DFT results

monoclinic Li₂SO₄ was studied in r2SCAN, where its net magnetic moment μ equals 0.00 μB per atom.
ordered Mg₀.₅Hg₀.₅SiAs₂ (space group #82) was studied in r2SCAN+rVV10, where its D_calc equals 5.15 g/cc, its energy relative to competing phases equals 18 meV/atom and its energy of cohesion equals 3.28 eV per atom.
Within r2SCAN, Ga₂SiO₅ (space group #58) is found to have a D_calc of 4.42 g/cc, an energy relative to competing phases of 19 meV/atom and an energy of cohesion of 5.49 eV per atom.
Within r2SCAN, intermetallic TiFe (space group #221) is found to have a net magnetic moment μ of 0.00 μB per atom.
Within r2SCAN+U, CoAs₂O₆ (space group #162) is found to have a formation enthalpy of -1.44 eV per atom.
Mg(NH3)2Cl2 (space group Imma) was studied in r2SCAN+rVV10, where its incompressibility equals 25 GPa.
Within r2SCAN, intermetallic Zr₃Mn₂Ga₆ (space group #59) is found to have a D_calc of 7.13 g/cc, an energy relative to competing phases of -2 meV/atom, an energy of cohesion of 4.23 eV per atom and a DOS at the Fermi level of 0.57 per eV per atom.
Measurements on ZnSnAs2 (I-42d) find a volume of 25.04 Å³/atom (diffraction). Within r2SCAN, ZnSnAs₂ (zinc tin arsenide) (space group #166) is found to have a mean atomic volume of 20.7 Å3/atom.
The (310) surface of Ti3Ge (space group I-4) was studied in r2SCAN, where its E_surf equals 1.91 J/m2.
Within HSE06, Sb₆O₁₃ (space group #44) is found to have a calculated minimum direct band gap of 3.73 eV.
Within r2SCAN, intermetallic Gd₂Co₂Al (space group #71) is found to have a D_calc of 7.94 g/cc, an energy relative to competing phases of 32 meV/atom, an energy of cohesion of 4.45 eV per atom and a DOS at the Fermi level of 0.76 per eV per atom.
Within PBEsol+DMFT at 600 K with a fixed double counting, paramagnetic, PrMnCoSi₂ (praseodymium manganese cobalt silicide) (space group #119) (double counting: fixed, bands: pbesol, kelvin: 600) (remark: 4f levels left out; 4f moments left out) is found to have a band gap of the paramagnetic state from DMFT of 0.0 eV, a largest long-lived local moment along one axis in paramagnetic DMFT of 2.46 μB and a largest single-axis instantaneous local moment from dynamical mean-field theory of 2.92 μB.
Within r2SCAN, intermetallic Ta₆Ga₅ (space group #194) is found to have a formation enthalpy of -0.26 eV per atom.
intermetallic LaZn₃Al (space group #107) was studied in r2SCAN, where its mean atomic volume equals 19.7 Å3/atom.
intermetallic Ti₂Ag (space group #139) was studied in r2SCAN, where its net magnetic moment μ equals 0.00 μB per atom.
intermetallic Fe₃Co₄ (space group #139) was studied in r2SCAN, where its mean atomic volume equals 11.3 Å3/atom.